[SevenNet-l3i5 (machine-learned potential)] cubic PdRb2F6 (#225), biaxial ε∥ = -2%, (001) plane: atomic volume = 18.3 Å³ per atom [observed: unstrained PdRb2F6 (Fm-3m): volume 17.48 Å³/atom (diffraction)]
[DFT-PBEsol] GeS, sheet, +1% biaxial strain in its plane: mean nearest-neighbour distance = 2.374 angstrom, thickness excluding van der Waals radii = 2.421 angstrom, distance from sulfur to the closest atom in its first coordination shell = 2.374 angstrom, longest S bond length in the first coordination shell = 2.514 angstrom
[DFT-PBEsol] cubic Pb3Sr (#221), biaxial ε∥ = -1%, (001) plane (remark: doubtful): D(E) averaged from about 0.2 eV below to about 0.2 eV above EF = 0.441 states/eV per atom, average vF = 4.687 10⁵ m/s, strain energy = 1.041 meV atom⁻¹
[DFT-PBE] orthorhombic PtCo3Fe2 (#65): D(E) averaged from about 0.2 eV below to about 0.2 eV above EF = 0.821 states/eV per atom, DOS spin polarization near EF = -65.23 %, maximum local spin moment = 2.756 μ_B
[PET-OMat-S+D3(BJ) (machine-learned potential)] monoclinic Al3Y2BN6 (#8), P = 6 GPa: atomic volume = 11.5 Å³ per atom
[HSE06@PBE] trigonal ZrHfS4 (#164): computed band-gap energy = 1.67 eV
[PET-OMat-S (machine-learned potential)] cubic PdCo3Fe4 (#229): lowest optical phonon frequency at Γ (imaginary shown as negative) = -40.18 cm-1
[DFT-r2SCAN] tetragonal Zr2Au (#139): computed band-gap energy = 0.00 eV
[DFT-r2SCAN] MoGeSi (I4mm): isotropic shear modulus μ (Hill approximation) = 167.0 GPa, Hill-averaged Young's modulus = 389.7 GPa, elastic tensor component C11 = 369.8 GPa, elastic tensor component C12 = 112.0 GPa, elastic tensor component C13 = 89.71 GPa, elastic tensor component C33 = 433.4 GPa
[DFT-PBE] SrCaTi2O6 (P4/mmm), on the lattice of SrCaHf2O6: mean nearest-neighbour distance = 2.224 angstrom, mean Ti-site bond distance (CN = 6) = 2.066 angstrom
[PET-OMAD-S (machine-learned potential)] YAlO3 (Imma), -0.75% uniaxial strain along [100]: atomic volume = 10.0 Å³ per atom [observed: unstrained YAlO3 (P63/mmc): volume 12.34 Å³/atom (diffraction)]
[DFT-HSE06] hexagonal GaCa6N5 (#193): computed band-gap energy = 1.65 eV